Calculated properties

We ran GGA-PBEsol on tetragonal NiPtFe3 (space group P4mm) (uniaxially strained by +2.4% along [001]) and found that its lattice parameter a is 2.632 Å, its lattice parameter c is 17.45 Å, its mass per unit volume is 11.58 g/cc, its average nearest-neighbor distance is 2.506 Å, its min. Pt–1NN distance is 2.632 Å and its distance from Pt to its farthest first-shell neighbor is 2.675 Å. We ran r²SCAN on Mo3Si5C8 (space group P3m1) and found that its lattice parameter a is 3.102 Å, its lattice parameter c is 21.73 Å, its mass per unit volume is 4.808 g/cc, its average nearest-neighbor distance is 1.918 Å, its min. C–1NN distance is 1.873 Å and its distance from C to its farthest first-shell neighbor is 2.131 Å. We ran GGA-PBE on tetragonal ordered In0.5Al0.5P (space group P-4m2) (uniaxially strained by -0.5% along [110]) and found that its lattice parameter a is 4.036 Å, its lattice parameter c is 5.737 Å, its mass per unit volume is 3.620 g/cc, its average nearest-neighbor distance is 2.441 Å, its min. P–1NN distance is 2.404 Å and its distance from P to its farthest first-shell neighbor is 2.552 Å. In the lab, unstrained AlAs (F-43m) shows a = 5.66 Å (298 K). In the lab, unstrained AlAs (zincblende, F-43m) shows a density of 3.76 g/cm³ (calculated from lattice parameter). When zinc-blende AlAs ((111) plane strained biaxially by -1%) is calculated with GGA-PBE, the lattice parameter a is 5.701 Å, the mass per unit volume is 3.654 g/cc, the average nearest-neighbor distance is 2.465 Å, the min. Al–1NN distance is 2.465 Å, the distance from Al to its farthest first-shell neighbor is 2.479 Å and the relative change in the (111) interplanar spacing is 0.502 %. We ran GGA-PBEsol on trigonal NaRbCO3 (space group P3m1) (uniaxially strained by -0.5% along [0001]) and found that its lattice parameter a is 5.558 Å, its lattice parameter c is 7.064 Å, its mass per unit volume is 2.960 g/cc, its average nearest-neighbor distance is 1.753 Å, its min. Na–1NN distance is 2.409 Å and its distance from Na to its farthest first-shell neighbor is 3.417 Å. Experiment gives NaLuS2 (R-3m) a = 3.885, c = 19.87 Å (α-NaFeO2 type, X-ray diffraction). We ran GGA-PBE on NaLuS2 (space group R-3m) and found that its lattice parameter a is 3.904 Å, its lattice parameter c is 20.03 Å, its mass per unit volume is 4.938 g/cc and its average nearest-neighbor distance is 2.755 Å. In experiments on PtRb2S2 (Immm), a = 3.64, b = 7.33, c = 9.87 Å (diffraction, on the paper's own axes). We ran GGA-PBE on orthorhombic PtRb2S2 (space group Immm) ((001) plane strained biaxially by +3%) and found that its lattice parameter a is 3.799 Å, its unit-cell parameter b is 7.597 Å, its lattice parameter c is 9.881 Å, its mass per unit volume is 5.009 g/cc, its average nearest-neighbor distance is 2.818 Å and its min. S–1NN distance is 2.426 Å. When tetragonal ordered CoGa0.5Al0.5 (space group P4/mmm) ((110) plane strained biaxially by -1%) is calculated with GGA-PBE, the lattice parameter a is 2.871 Å, the lattice parameter c is 5.684 Å, the mass per unit volume is 7.606 g/cc, the average nearest-neighbor distance is 2.462 Å, the min. Co–1NN distance is 2.460 Å and the distance from Co to its farthest first-shell neighbor is 2.496 Å. Measurements on Mo4GaS8 (F-43m) find a = 9.74 Å (diffraction). When Mo4GaS8 (space group F-43m) is calculated with GGA-PBEsol, the lattice parameter a is 9.678 Å, the mass per unit volume is 5.202 g/cc and the average nearest-neighbor distance is 2.322 Å. In experiments on SnCo2Ti (Fm-3m), a = 6.07 Å (L2_1 full Heusler) and the density is 8.49 g/cm³ (AlCu2Mn type, X-ray density). We ran GGA-PBE on L21 SnCo2Ti and found that its lattice parameter a is 6.087 Å, its mass per unit volume is 8.376 g/cc, its average nearest-neighbor distance is 2.636 Å, its min. Ti–1NN distance is 2.636 Å and its distance from Ti to its farthest first-shell neighbor is 2.636 Å. We ran GGA-PBEsol on Ru4IrNi3 (space group Fmm2) (-1% biaxial strain in the (010) plane) and found that its lattice parameter a is 5.211 Å, its unit-cell parameter b is 8.344 Å, its lattice parameter c is 9.056 Å, its mass per unit volume is 13.03 g/cc, its average nearest-neighbor distance is 2.560 Å and its min. Ir–1NN distance is 2.590 Å. We ran GGA-PBEsol on Co3Cu4Pt (space group P3m1) (+1.6% biaxial strain in the (0001) plane) and found that its lattice parameter a is 2.595 Å, its lattice parameter c is 16.36 Å, its mass per unit volume is 10.90 g/cc, its average nearest-neighbor distance is 2.485 Å, its min. Co–1NN distance is 2.377 Å and its distance from Co to its farthest first-shell neighbor is 2.595 Å. When Na3LiCr2O6 (space group C2/m) is calculated with PBE+U, the lattice parameter a is 5.249 Å, the unit-cell parameter b is 8.870 Å, the lattice parameter c is 5.642 Å and the β (conventional cell) is 108.4 deg. When cubic InB3P4 (space group P-43m) (uniaxially strained by +0.8% along [111]) is calculated with GGA-PBE, the lattice parameter a is 4.938 Å, the mass per unit volume is 3.739 g/cc, the average nearest-neighbor distance is 2.107 Å, the min. In–1NN distance is 2.365 Å, the distance from In to its farthest first-shell neighbor is 2.367 Å and the mean ε_trans is -0.157 %. We ran GGA-PBEsol on Sc2In2AlN5 (space group R3m) (-0.8% biaxial strain in the (0001) plane) and found that its lattice parameter a is 3.138 Å, its lattice parameter c is 38.82 Å, its mass per unit volume is 6.268 g/cc, its average nearest-neighbor distance is 2.205 Å, its min. Sc–1NN distance is 2.207 Å and its distance from Sc to its farthest first-shell neighbor is 2.233 Å. Experimentally, Mo5B2Si (Cr5B3 type (D8l), I4/mcm) at ambient pressure has a = 6.01, c = 11.03 Å. Experimentally, Mo5B2Si (T2, I4/mcm) at ambient pressure has a density of 8.81 g/cm³. When Mo5B2Si T2 phase (pressurized to 5 GPa) is calculated with r²SCAN, the lattice parameter a is 5.997 Å, the lattice parameter c is 11.03 Å, the mass per unit volume is 8.864 g/cc, the average nearest-neighbor distance is 2.284 Å, the min. Si–1NN distance is 2.552 Å and the distance from Si to its farthest first-shell neighbor is 2.758 Å. We ran GGA-PBE on hexagonal Co3Zr2Ge (space group P63/mmc) and found that its lattice parameter a is 5.056 Å and its lattice parameter c is 7.754 Å. In the lab, TaLuO4 (phase not stated) at ambient pressure shows a density of 9.75 g/cm³. We ran GGA-PBE on tetragonal TaLuO4 (space group P-4m2) (pressurized to 5 GPa) and found that its lattice parameter a is 3.552 Å, its lattice parameter c is 5.319 Å, its mass per unit volume is 10.39 g/cc, its average nearest-neighbor distance is 2.082 Å, its min. Lu–1NN distance is 2.147 Å and its distance from Lu to its farthest first-shell neighbor is 2.147 Å. When hexagonal NbZrN2 (space group P-6m2) ((0001) plane strained biaxially by -1%) is calculated with GGA-PBEsol, the lattice parameter a is 3.012 Å, the lattice parameter c is 5.545 Å, the mass per unit volume is 8.088 g/cc, the average nearest-neighbor distance is 2.205 Å, the min. Zr–1NN distance is 2.262 Å and the distance from Zr to its farthest first-shell neighbor is 2.262 Å. We ran GGA-PBE on orthorhombic Sn2GeSiO8 (space group Cmm2) and found that its lattice parameter a is 6.486 Å, its unit-cell parameter b is 6.502 Å, its lattice parameter c is 6.068 Å, its mass per unit volume is 6.050 g/cc, its average nearest-neighbor distance is 1.891 Å and its min. O–1NN distance is 1.813 Å. When monoclinic ordered Al1.5Ga0.5O3 (space group Cm) ((010) plane strained biaxially by +3%) is calculated with GGA-PBE, the lattice parameter a is 12.46 Å, the unit-cell parameter b is 2.944 Å, the lattice parameter c is 5.892 Å, the mass per unit volume is 3.903 g/cc, the average nearest-neighbor distance is 1.832 Å and the min. O–1NN distance is 1.777 Å. When BiSbSTe2 (space group R3m) (-1% biaxial strain in the (0001) plane) is calculated with PBE+D3(BJ), the lattice parameter a is 4.155 Å, the lattice parameter c is 29.24 Å, the mass per unit volume is 7.044 g/cc, the average nearest-neighbor distance is 2.918 Å, the min. Bi–1NN distance is 3.019 Å and the distance from Bi to its farthest first-shell neighbor is 3.272 Å. When monoclinic ordered Mg0.25Zn0.75O (space group Pm) is calculated with GGA-PBE, the lattice parameter a is 5.269 Å, the unit-cell parameter b is 3.297 Å, the lattice parameter c is 5.685 Å, the mass per unit volume is 4.783 g/cc, the average nearest-neighbor distance is 1.995 Å and the β (conventional cell) is 90.01 deg. We ran GGA-PBE on RuCo5Ni2Al18 (space group Cm) and found that its lattice parameter a is 12.28 Å, its unit-cell parameter b is 4.052 Å, its lattice parameter c is 15.36 Å and its β (conventional cell) is 106.2 deg.